DFT results

## monoclinic zinc molybdate(110) surface, 10.8 Å film
HSE06 results
calculated band gap E<sub>g</sub>: 3.9 eV
expt.: ZnMoO4 (P2/c): optical gap 3.17 eV (at an unstated temperature, by optical absorption, on a powder of microcrystals)

## CdHgZn2Te4 (space group Cm), (010) surface, 11.1 Å film
HSE12 results
calculated band gap E<sub>g</sub>: 2.3 eV

## Ca3MgF8 (space group Pm-3m)
LDA results
calculated band gap E<sub>g</sub>: 6.1 eV

## Hf2 Pt1 Se10 Sn2 (space group No. 8)
rVV10 results
calculated band gap E<sub>g</sub>: 0.4 eV

## O3 Pt1 S1 Ti1 (space group No. 8)
HSE06 results
calculated band gap E<sub>g</sub>: 0.0 eV

## Eu1 Ir1 Sn2 (space group No. 63)
HISS results
calculated band gap E<sub>g</sub>: 0.0 eV

## Hg1 S1 Sn1(010) surface (space group No. 11), 6.0 Å film
HSEsol results
calculated band gap E<sub>g</sub>: 1.2 eV

## Al4 Mn1, (110) film, about 9 Å thick ({210} on the underlying cubic axes), with Tl for the outermost Al
PBEsol results
calculated band gap E<sub>g</sub>: 0.0 eV